DFT results

When the (010) surface of monoclinic TaAsO (P2$_{1}$/c) (t$_{film}$ = 5.6 Å) is calculated with PBEsol, the ionization potential is 4.74 eV.
When the (001) surface of orthorhombic MnAs (Pnma) (t$_{film}$ = 11.9 Å) is calculated with PBEsol (remark: doubtful), the density of states within about 0.2 eV of the Fermi level is 0.660 states/eV per atom.
We ran PBEsol on the (11-20) surface of MgCd3S2Te2 (R3m) (4.3 Å film) and found that its mean distance to the nearest neighbour is 2.542 Å, its distance between the film's outermost nuclei is 3.094 Å and its shortest distance between two atoms is 2.389 Å.
We ran LDA on a 2D sheet of monoclinic Pb$_{3}$SnO$_{4}$ (Pm) (1 monolayer) (remark: doubtful) and found that its ionization potential is 5.26 eV.
We ran RPBE on the (010) surface of orthorhombic TiWSi$_{4}$ (Amm2) (t$_{film}$ = 10.0 Å) and found that its density of states within about 0.2 eV of the Fermi level is 0.565 states/eV per atom.
Measurements on PtS2 (P-3m1) find an optical gap of 1.6 eV (nanostructure, 1 layer). We ran LDA (VWN) on a sheet of PtS2 (P-3m1) (5 layers) and found that its computed band gap is 0.23 eV.
When the (11-20) face of RbLi2H3 (No. 164) (6.7 Å film) is calculated with HSE06 (remark: doubtful: the cells may differ in a second way, such as a distortion that only some of them made, so their differences needn't come from the stated change), the computed smallest direct gap is 3.353 eV.
When a neutral Si vacancy (next to 4 Si) in SnSi3Ge4 (P3m1) (32-atom cell) is calculated with PBE, the density of states within about 0.4 eV of the Fermi level is 0.179 states/eV per atom.
We ran r2SCAN on a neutral Si-on-W antisite (next to 2 Ge and 8 Si) in W2Si3Ge (Amm2) (36-atom cell) and found that its mean outward shift of the defect site's first shell of neighbours is 0.032 Å and its largest shift of a host atom is 0.064 Å.
Experimentally, LiTaO3 (R3c) has a static permittivity of 46 (real part, pyroelectric detector material). We ran r2SCAN on ilmenite-type LiTaO$_{3}$ and found that its static dielectric constant is 19.3.
When a (010) film of PtNiSi2 (about 11 Å thick (on the ordered crystal's own axes), with Al for the outermost Si) is calculated with LDA, the work function is 4.38 eV.
We ran PBE on the (11-20) surface of trigonal CdHg$_{2}$S$_{3}$ (P3m1) (t$_{film}$ = 8.5 Å) and found that its electron affinity is 4.74 eV.
When the (010) surface of Ge2STe (Cm) (6.0 Å film) is calculated with HSE03, the ionization potential is 4.96 eV.
We ran revPBE on a neutral vacancy on the titanium sublattice in orthorhombic TiSiO$_{4}$ (Pnc2) (calculated in a cell of 24 atoms) and found that its net spin moment of the cell is 4 μB and its largest spin moment on one atom is 0.422 μB.
We ran PBE on the (100) surface of orthorhombic ordered Ta$_{0.5}$Nb$_{0.5}$N (Amm2) (t$_{film}$ = 10.3 Å) and found that its computed band gap is 0.00 eV.
When a 2D sheet of monoclinic InSbTe$_{3}$ (C2/m) (2 layers thick) is calculated with PBE+D3(BJ), the cleavage energy is 0.45 J/m².
We ran MACE-MPA-0+D3(BJ) (machine-learned potential) on BiSb3SeTe5 (Cm) and found that its formation energy is -0.18 eV per atom.
In the lab, LiNbO3 (R3c) shows an optical gap of 3.7 eV (single crystal). We ran HSE03 on trigonal LiNbO$_{3}$ and found that its computed band gap is 4.70 eV.
We ran SCAN on a calcium dopant on an yttrium site in monoclinic Y$_{2}$Ge$_{2}$O$_{7}$ (C2/m) (substituted fraction x = 1/6) and found that its computed widest gap near the Fermi level is 4.389 eV and its computed gap between filled and empty levels is 0.041 eV.
In experiments on HfO2 (phase not stated), the electron affinity is 2.7 eV. When the (100) surface of o-HfO$_{2}$ (Pca2$_{1}$) (t$_{film}$ = 10.5 Å) is calculated with revPBE, the electron affinity is 2.64 eV.
When orthorhombic Ti$_{4}$VN$_{5}$ (Immm) is calculated with PET-MAD-S 1.6 (machine-learned potential), the shear modulus (Hill average) is 146.4 GPa, the Young's modulus (Hill average) is 371.0 GPa, the Poisson's ratio (Hill average) is 0.267, the longitudinal speed of sound in a polycrystal is 9.111 km/s, the transverse speed of sound in a polycrystal is 5.138 km/s and the elastic Debye temperature is 807.6 K.
We ran PBEsol on the (010) surface of orthorhombic FeB$_{4}$ (Pnnm) (t$_{film}$ = 5.3 Å) (remark: doubtful) and found that its work function is 5.94 eV.
We ran PBEsol on an iron dopant on a copper site in monoclinic Li$_{2}$CuO$_{2}$ (C2/m) (substituted fraction x = 1/5) (remark: doubtful) and found that its density of states within about 0.4 eV of the Fermi level is 0.455 states/eV per atom and its spin polarisation near the Fermi level is -18.03 %.
When the (100) surface of orthorhombic TiTaSi$_{2}$ (Immm) (t$_{film}$ = 3.6 Å) is calculated with PBE, the surface energy is 2.03 J/m².
We ran PBE on P substituting for Si (next to 1 Ge and 3 Si) in SiGe (P-1) (1 in 16) (remark: doubtful: it includes the strain energy of another functional's geometry) and found that its substitution energy is 0.46 eV.
When the (11-20) surface of hexagonal TiAl (P-6m2) (t$_{film}$ = 7.1 Å) is calculated with PBEsol, the work function is 3.45 eV.
We ran LDA on trigonal Cd$_{2}$HgZnS$_{4}$ (P3m1) and found that its shear modulus (Hill average) is 17.39 GPa, its Young's modulus (Hill average) is 48.23 GPa, its elastic constant C11 is 90.85 GPa and its elastic constant C12 is 59.26 GPa.
When trigonal ordered Sc$_{0.5}$Ga$_{0.5}$N (P3m1) is calculated with PBE, the volume is 13.2 Å³ per atom.
When a magnesium dopant on a copper site in cuprite Cu$_{2}$O (substituted fraction x = 1/16) is calculated with PBEsol, the lattice constant a is 4.263 Å, the mean distance from the doped site to its 2 nearest neighbours is 1.915 Å and the change in volume per atom is 2.133 %.
In the lab, CdCl2 (R-3m) shows a band gap of 6.4 eV (single crystal, near-normal-incidence reflectance). We ran revPBE+D3(BJ) on CdCl2 (R-3m) and found that its computed smallest direct gap is 3.786 eV.
When rhombohedral ordered Sn$_{0.25}$Si$_{0.75}$ (R3m) is calculated with PBEsol, the lattice constant a is 4.035 Å and the lattice constant c is 19.86 Å.
We ran PBEsol on the (010) surface of monoclinic Ge$_{2}$BiSbTe$_{5}$ (Cm) (t$_{film}$ = 6.1 Å) and found that its ionization potential is 4.48 eV.